DFT results

According to LDA, ordered In0.5Ga0.5Se (space group P63mc, #186) has an elastic constant C33 of 55.13 GPa, an elastic constant C44 of 11.00 GPa and a Poisson's ratio (Hill average) of 0.290.
In the lab, BN (F-43m) shows a volume of 5.91 Å³/atom (diffraction). According to LDA, BN (space group P-6m2, #187) has a volume of 8.5 Å³ per atom.
According to HSE06@PBE, ordered In0.25Ga0.75Se (space group Cm, #8) has a calculated band gap of 1.41 eV.
At the rev-vdW-DF2 level, ordered Ge0.2Si0.8C (space group R3m, #160) shows a lattice constant a of 2.714 Å, a lattice constant c of 50.95 Å, a density of 3.756 g/cm³ and a mean distance to the nearest neighbour of 1.893 Å.